NiAs-type chromium(II) telluride, ε$_{biax}$ = -2.4% in the (11$\bar{2}$0) plane; DFT (LDA); atomic volume: 20.2 A^3/atom [experimental value: unstrained CrTe (P63/mmc): volume = 21.31 Å³/atom (diffraction)]